Computed values

trigonal LuGaO3 [P3m1, no. 156], biaxially strained by -3.6% in the (0001) plane, cell otherwise fixed by DFT (PBEsol) (remark: doubtful) -> average in-plane stress (tensile positive) -18.02 GPa
rhombohedral AuO2 [R-3m, no. 166] by MACE-MPA-0 (machine-learned potential) (remark: doubtful: it includes the strain energy of another functional's geometry) -> formation energy per atom 0.02 eV per atom
hexagonal LiCo6Bi4 [P-6m2, no. 187] by DFT (PBE) -> magnetic moment per atom 0.40 μ_B/atom
tetragonal Sn3STe2 [I4/mmm, no. 139] by DFT (PBE) -> formation energy per atom -0.27 eV per atom
orthorhombic ordered Hf0.5Zr0.5NbO4 [Amm2, no. 38], +2% isotropic strain within the (001) plane by PET-MAD-S 1.6 (machine-learned potential) -> volume 11.1 Å³/atom
rhombohedral LaScBi2O6 [R3, no. 146] by DFT (PBE) -> average electron effective mass 0.96 mₑ
rhombohedral HfTi3C3N [R3m, no. 160], -1% isotropic strain within the (0001) plane by PET-OMat-S (machine-learned potential) -> volume 10.5 Å³/atom
orthorhombic ordered W0.5Mo0.5 [Imma, no. 74], input structure in space group C2/m by r²SCAN+SOC (remark: doubtful: it includes the strain energy of another functional's geometry) -> formation energy per atom 0.01 eV per atom
hexagonal AuCoIn [P63/mmc, no. 194] by DFT (PBEsol) -> volume 15.7 Å³/atom
orthorhombic InB7N8 [Cmm2, no. 35], at a pressure of 8 GPa by rev-vdW-DF2 -> maximum first-shell B–neighbour separation r_max 1.534 angstrom, relative volume change -12.51 %
trigonal PtReSe4 [P3m1, no. 156], at a pressure of 3 GPa by rev-vdW-DF2 -> relative volume change -5.795 %
Si2CGe [R3m], +1.5% uniaxial strain along [0001] by PET-OMat-S (machine-learned potential) -> volume 15.4 Å³/atom
monoclinic ordered SnS0.5Se0.5 [Cm, no. 8] by rev-vdW-DF2 -> formation energy per atom -0.53 eV per atom
rhombohedral ordered In0.75Al0.25As0.75Sb0.25 [R3m, no. 160] by PET-OMat-S (machine-learned potential) -> G_VRH 24.12 GPa, Hill-averaged Young's modulus 61.75 GPa, single-crystal elastic constant C11 80.47 GPa, single-crystal elastic constant C12 29.85 GPa, single-crystal elastic constant C13 26.46 GPa, single-crystal elastic constant C33 95.01 GPa
CaAuBi [F-43m] by PET-MAD-S 1.6 (machine-learned potential) -> volume 27.7 Å³/atom [experiment: volume = 26.80 Å³/atom (diffraction)]
monoclinic ZnIn4GeN6 [Cm, no. 8] by SevenNet-0 (machine-learned potential) -> volume 14.6 Å³/atom